formula & symmetry & system & method & remark & result & measured \\
\hline
intermetallic Nb$_5$V$_2$ & R$\bar{3}$m & - & DFT-HSE06 & - & density of states within about 0.2 eV of the Fermi level 1.169 states/eV per atom & - \\
VRuIr6 & P4/mmm & - & OFR2 & - & density of states within about 0.2 eV of the Fermi level 0.866 states/eV per atom & - \\
C5 Hf1 Si2 Ta2 & P3m1 & - & r2SCAN+SOC & - & density of states within about 0.2 eV of the Fermi level 0.260 states/eV per atom & - \\
B19 NbPt & - & -1.6% axial strain in the [001] direction & SG4 & - & density of states within about 0.2 eV of the Fermi level 0.811 states/eV per atom; mean Fermi velocity 4.232 10⁵ m/s; energy relative to the unstrained cell 4.665 meV/atom; uniaxial stress, positive in tension -5.833 GPa & - \\
titanium germanide (Ti$_3$Ge) & Pm$\bar{3}$n & fixed Ti$_3$Sn cell & DFT-r2SCAN & - & density of states within about 0.2 eV of the Fermi level 0.734 states/eV per atom; spin polarisation near the Fermi level -4.09 %; largest spin moment on one atom 0.879 μB & - \\
titanium niobium vanadium nitride (TiNb$_2$VN$_4$) & Pmm2 & - & rVV10 & - & density of states within about 0.2 eV of the Fermi level 0.465 states/eV per atom & - \\
Al4 N1 Sb3 & I$\bar{4}$2m & +4.5% axial strain in the [110] direction & DFT-PBEsol & - & density of states within about 0.2 eV of the Fermi level 0.092 states/eV per atom; energy relative to the unstrained cell 11.76 meV/atom; uniaxial stress, positive in tension 3.476 GPa & - \\
intermetallic Ba$_2$CdCu & R3m & fixed Ba$_2$AgCu cell & DFT-r2SCAN & - & density of states within about 0.2 eV of the Fermi level 0.871 states/eV per atom; mean Fermi velocity 3.825 10⁵ m/s & - \\
intermetallic Ti$_2$TaSn & Ama2 & - & OFR2 & - & density of states within about 0.2 eV of the Fermi level 1.459 states/eV per atom & - \\
Eu4 S1 Se2 Te1 & Cmmm & - & DFT (LDA) & - & density of states within about 0.2 eV of the Fermi level 1.990 states/eV per atom; spin polarisation near the Fermi level 93.80 %; largest spin moment on one atom 6.729 μB & - \\
intermetallic Ca$_2$PtIn & P4/mmm & - & LDA (VWN) & - & density of states within about 0.2 eV of the Fermi level 0.521 states/eV per atom & - \\
SnS3 & P4/mmm & - & DFT-r2SCAN & doubtful & density of states within about 0.2 eV of the Fermi level 0.592 states/eV per atom; mean Fermi velocity 7.977 10⁵ m/s & - \\
intermetallic PtNi & R$\bar{3}$m & under biaxial strain of +1% in the (11$\bar{2}$0) plane, other dimensions fixed & DFT (LDA) & - & density of states within about 0.2 eV of the Fermi level 1.676 states/eV per atom; mean Fermi velocity 3.065 10⁵ m/s; spin polarisation near the Fermi level -62.29 %; largest spin moment on one atom 0.752 μB; energy relative to the unstrained cell 4.925 meV/atom; mean in-plane stress, positive in tension 5.714 GPa & unstrained Ni0.5Pt0.5 (alloy, Fm-3m): ordered moment 0.28 μB (for Ni, magnetic diffuse neutron scattering) \\
V4Cr2N3 & C2 & - & DFT-PBEsol & - & density of states within about 0.2 eV of the Fermi level 0.842 states/eV per atom; shear modulus (Hill average) 154.3 GPa; Young's modulus (Hill average) 394.9 GPa; Poisson's ratio (Hill average) 0.280; longitudinal speed of sound in a polycrystal 8.790 km/s; transverse speed of sound in a polycrystal 4.858 km/s & - \\
C1 Si1 Sn1 & P$\bar{3}$m1 & - & DFT-r2SCAN & - & density of states within about 0.2 eV of the Fermi level 0.071 states/eV per atom & - \\
sodium copper fluoride (NaCuF$_2$) & P6$_3$/mmc & - & DFT-PBEsol & - & density of states within about 0.2 eV of the Fermi level 1.578 states/eV per atom & - \\
intermetallic Ta$_3$ZrW$_2$ & P4/mmm & +2% axial strain in the [001] direction & WC & - & density of states within about 0.2 eV of the Fermi level 0.974 states/eV per atom & - \\
hafnium aluminum carbide (HfAlC$_2$) & P4/mmm & - & r2SCAN-L & - & density of states within about 0.2 eV of the Fermi level 0.611 states/eV per atom; mean Fermi velocity 4.347 10⁵ m/s & - \\
Ge1 Mo1 S6 Zr1 & P3m1 & - & rVV10 & - & density of states within about 0.2 eV of the Fermi level 0.238 states/eV per atom; shear modulus (Hill average) 27.18 GPa; Young's modulus (Hill average) 67.45 GPa; elastic constant C11 137.7 GPa; elastic constant C12 34.88 GPa; elastic constant C13 14.15 GPa & - \\
zirconium niobium selenide (ZrNbSe$_4$) & I$\bar{4}$m2 & -1% axial strain in the [001] direction & DFT-HSE06 & - & density of states within about 0.2 eV of the Fermi level 0.320 states/eV per atom & - \\
intermetallic AgCdBi & C2/m & - & r2SCAN+SOC & - & density of states within about 0.2 eV of the Fermi level 0.251 states/eV per atom & - \\
intermetallic IrIn$_2$ & P$\bar{6}$2m & - & DFT-r2SCAN & - & density of states within about 0.2 eV of the Fermi level 0.349 states/eV per atom & - \\
HfTa2NbC4 & Pmm2 & - & DFT-r2SCAN & - & density of states within about 0.2 eV of the Fermi level 0.308 states/eV per atom & - \\
Ta3Mo2Rh & P4/mmm & - & DFT (LDA) & - & density of states within about 0.2 eV of the Fermi level 0.670 states/eV per atom & - \\
TaIr & P4/mmm & +1% uniaxial strain along [100] & LAK & - & density of states within about 0.2 eV of the Fermi level 0.720 states/eV per atom; mean Fermi velocity 6.260 10⁵ m/s; energy relative to the unstrained cell 1.765 meV/atom; uniaxial stress, positive in tension 3.317 GPa & - \\
zirconium silicide (Zr$_5$Si) & R32 & - & vdW-DF2 & - & density of states within about 0.2 eV of the Fermi level 1.023 states/eV per atom & - \\
intermetallic AuIn & P$\bar{1}$ & - & DFT-r2SCAN & - & density of states within about 0.2 eV of the Fermi level 0.280 states/eV per atom; mean Fermi velocity 11.76 10⁵ m/s & - \\
C2 N3 Ta2 W3 & P3m1 & - & vdW-DF3-opt2 & - & density of states within about 0.2 eV of the Fermi level 0.218 states/eV per atom & - \\
molybdenum vanadium silicide (MoVSi) & P4/nmm & - & OFR2 & - & density of states within about 0.2 eV of the Fermi level 0.651 states/eV per atom & - \\
intermetallic WRuCoNi & Pmmm & - & PBEsol+SOC & - & density of states within about 0.2 eV of the Fermi level 0.699 states/eV per atom; largest spin moment on one atom 0.600 μB; largest orbital moment on one atom, in size 0.036 μB & - \\
kotulskite (PdTe) & - & +2.4% axial strain in the [1$\bar{1}$00] direction & HSE12 & - & density of states within about 0.2 eV of the Fermi level 0.344 states/eV per atom; energy relative to the unstrained cell 0.220 meV/atom; uniaxial stress, positive in tension 0.484 GPa & - \\
rutile TaO2 & P42/mnm & - & AM05 & - & density of states within about 0.2 eV of the Fermi level 0.398 states/eV per atom & - \\